First-principles data

Crystal  Space group  Theory  Remark  top zone-centre optical mode [cm⁻¹]  lab value
Sn₄As₃  R3̄m  DFT-PBE  without LO-TO splitting  162  Sn4As3 (R3m): highest zone-centre phonon 178 cm⁻¹ (single crystal, polarized Raman)